Computed values

Q: What does DFT (PBEsol) give for L10 CoPd (biaxial ε∥ = +2%, (001) plane)?
A: The average volume per atom is 13.0 Å³ per atom.

Task: estimate the Tersoff (force field) result for ZnO (uniaxial strain ε = -0.5% along [11-20]).
Answer: energy difference ΔE with respect to the unstrained lattice 0.138 meV atom⁻¹ and σ_uniaxial (tensile > 0) -0.790 GPa

Task: estimate the PW91 result for Cs4SnS4 in P-43m (uniaxial strain ε = -0.75% along [110]).
Answer: theoretical direct gap Eg,dir 2.103 eV

Q: What does SevenNet-0 (machine-learned potential) give for YSc4InN6 in C2/m?
A: The average volume per atom is 12.3 Å³ per atom.

Task: estimate the hybrid DFT (HSE06) result for ZrS2 in P42/nmc.
Answer: theoretical energy band gap 1.62 eV
Experiment gives ZrS2 (P-3m1) a band gap of 1.68 eV (n-type).

Task: estimate the DFT (PBEsol) result for TiYTa2O8 in C2 (remark: without LO-TO splitting).
Answer: highest-frequency Γ mode without LO–TO splitting 785 cm^-1

Task: estimate the DFT (r2SCAN) result for ordered Ga0.5Al0.5BN2 in P3m1.
Answer: theoretical energy band gap 4.14 eV

Task: estimate the DFT (PBEsol) result for MgAgAs-type LuAuSn (pressurized to 1 GPa).
Answer: average volume per atom 23.3 Å³ per atom
In experiments on LuAuSn (F-43m) at ambient pressure, the volume is 23.58 Å³/atom (diffraction).

Q: What does DFT (PBEsol) give for rock-salt ScN (biaxial ε∥ = -1%, (001) plane) (remark: without LO-TO splitting)?
A: The highest-frequency Γ mode without LO–TO splitting is 336 cm^-1.
Measurements on ScN (Fm-3m) find a highest zone-centre phonon of 340.7 cm⁻¹ (film, spectroscopic ellipsometry).

Task: estimate the SevenNet-l3i5 (machine-learned potential) result for WRu2Al in P4/mmm (remark: doubtful: it relaxed to a cell whose proportions differ from the given one's by over 8%).
Answer: average volume per atom 14.4 Å³ per atom

Task: estimate the MACE-MPA-0 (machine-learned potential) result for PbSiGe2 in P-4m2.
Answer: elastic stiffness constant C44 19.69 GPa, VRH Poisson's ratio 0.327, longitudinal wave velocity of the polycrystalline aggregate 3.249 km s⁻¹, polycrystalline transverse sound velocity 1.647 km s⁻¹ and ΘD (elastic) 185.1 K

Task: estimate the DFT (PBEsol) result for a sheet of SnSe2.
Answer: CBM depth below vacuum 5.26 eV

Q: What does DFT (PBEsol) give for TaWNi6 in P-6m2?
A: The crystal density is 12.69 g/cm^3, the mean nearest-neighbor separation is 2.500 Å, the unit cell dimension a is 5.046 Å, the length of lattice vector c is 4.254 Å and the mean Ni-site bond distance (CN = 12) is 2.549 Å.

Task: estimate the DFT (PBEsol) result for BaSrTi2O6 in Amm2 (-4.5% uniaxial strain along [001]).
Answer: energy difference ΔE with respect to the unstrained lattice 20.52 meV atom⁻¹ and σ_uniaxial (tensile > 0) -12.67 GPa

Task: estimate the AM05 result for wurtzite BeSe.
Answer: theoretical direct gap Eg,dir 3.998 eV
In experiments on BeSe (zincblende, F-43m), the smallest direct gap is 5.5 eV (direct gap at zone centre).

Q: What does DFT (PBEsol) give for ordered Sn0.3125Ge0.0625Si0.625 in P2 (biaxial ε∥ = +1%, (100) plane)?
A: The average volume per atom is 24.5 Å³ per atom.

Q: What does DFT (PBE) give for AgCuAl2 in Cm?
A: The average volume per atom is 15.4 Å³ per atom.

Task: estimate the DFT (PBEsol) result for LiNO3 in R-3c.
Answer: B0 44 GPa
In experiments on it, the bulk modulus is 40 GPa.

Task: estimate the DFT (PBE) result for Fe3O2F4 in Pmn21 (remark: not the ground state).
Answer: crystal density 4.258 g/cm^3, mean nearest-neighbor separation 1.991 Å, unit cell dimension a 9.306 Å, cell parameter along the b axis 4.806 Å, length of lattice vector c 4.805 Å and mean Fe-site bond distance (CN = 6) 2.059 Å

Q: What does LAK give for LiPd7 in Fm-3m (remark: doubtful)?
A: The DOS near EF (about ±0.2 eV) is 1.220 states/eV per atom.

Q: What does DFT (r2SCAN) give for ordered Zr0.25Hf0.75O2 in P2/m?
A: The reciprocal of the direction-averaged inverse hole effective mass is 1.892 m0.

Q: What does DFT (r2SCAN) give for InBP2 in R3m?
A: The theoretical direct gap Eg,dir is 0.472 eV.

Task: estimate the DFT (PBEsol) result for spinel CuCrTiS4 in Imma (under biaxial strain of +1% in the (100) plane, other dimensions fixed).
Answer: DOS near EF (about ±0.4 eV) 0.319 states/eV per atom, spin polarization near the Fermi level 31.80 %, largest atomic spin magnetic moment 2.698 μB, energy difference ΔE with respect to the unstrained lattice 2.155 meV atom⁻¹ and mean biaxial stress (tension positive) 2.297 GPa

Q: What does PBE+U give for LaCoF6 in P42/mcm?
A: The average volume per atom is 13.7 Å³ per atom.